In the lab, VPt3 (I4/mmm) shows a formation enthalpy of -110 kJ/mol (direct synthesis calorimetry at 1473 K).
Q: What does DFT (r2SCAN) give for D022 VPt3 (space group I4/mmm)?
A: The formation energy per atom is -0.52 eV atom⁻¹.

Q: What does r2SCAN+rVV10 give for Rb6AuBr5 (space group C2/m)?
A: The formation energy per atom is -1.67 eV atom⁻¹.

Q: What does DFT (r2SCAN) give for Ra3In4O9 (space group R-3m)?
A: The formation energy per atom is -2.18 eV atom⁻¹.

Q: What does DFT (r2SCAN) give for ZrAu2 (space group I4/mmm)?
A: The formation energy per atom is -0.64 eV atom⁻¹.

Q: What does r2SCAN+rVV10 give for C16H13NO3 (space group P-1)?
A: The formation energy per atom is -0.20 eV atom⁻¹.

Task: estimate the DFT (r2SCAN) result for Hf3TiZn2 (space group P4mm).
Answer: formation energy per atom -0.19 eV atom⁻¹

Task: estimate the r2SCAN+rVV10 result for Ag3Bi3InSe8 (space group R-3m).
Answer: formation energy per atom -0.37 eV atom⁻¹

Task: estimate the DFT (r2SCAN) result for Na3IrO4 (space group Cmmm).
Answer: formation energy per atom -1.45 eV atom⁻¹

Q: What does r2SCAN+rVV10 give for C24H12I4N2 (space group P-1)?
A: The formation energy per atom is 0.21 eV atom⁻¹.

Task: estimate the DFT (r2SCAN) result for FrBO2 (space group R-3c).
Answer: formation energy per atom -2.38 eV atom⁻¹

Q: What does r2SCAN+rVV10 give for C12H22N4O2 (space group Fdd2)?
A: The formation energy per atom is -0.17 eV atom⁻¹.

Task: estimate the DFT (r2SCAN) result for Ag5Zn6Ga (space group Immm).
Answer: formation energy per atom -0.01 eV atom⁻¹

Q: What does r2SCAN+rVV10 give for CsHgI3 (space group C2/m)?
A: The formation energy per atom is -0.93 eV atom⁻¹.

Q: What does DFT (r2SCAN) give for Ni5Pt2Zn2 (space group P-1)?
A: The formation energy per atom is -0.18 eV atom⁻¹.

Task: estimate the r2SCAN+rVV10 result for Cd2PoSe (space group P-4m2).
Answer: formation energy per atom -0.48 eV atom⁻¹

Task: estimate the DFT (r2SCAN) result for V5Rh4Pt (space group P4/mmm).
Answer: formation energy per atom -0.45 eV atom⁻¹

Task: estimate the DFT (r2SCAN) result for Dy2CdGe4O12 (space group P-1).
Answer: formation energy per atom -2.36 eV atom⁻¹

Q: What does DFT (r2SCAN) give for Ag6ZnIn3 (space group P21/m)?
A: The formation energy per atom is -0.03 eV atom⁻¹.

Task: estimate the DFT (r2SCAN) result for ScMgZn3 (space group Cmcm).
Answer: formation energy per atom -0.28 eV atom⁻¹

Task: estimate the r2SCAN+U result for NiTcO2 (space group C2/m).
Answer: formation energy per atom -1.12 eV atom⁻¹

Q: What does DFT (r2SCAN) give for Na6(PO4)2·H2O (space group C2/c)?
A: The formation energy per atom is -2.17 eV atom⁻¹.

Q: What does DFT (r2SCAN) give for IrPS (space group P21/c)?
A: The formation energy per atom is -0.84 eV atom⁻¹.

Q: What does DFT (r2SCAN) give for V2MoRh (space group Cmcm)?
A: The formation energy per atom is -0.28 eV atom⁻¹.

Q: What does DFT (r2SCAN) give for Zr2NbIr9 (space group P4/mmm)?
A: The formation energy per atom is -0.77 eV atom⁻¹.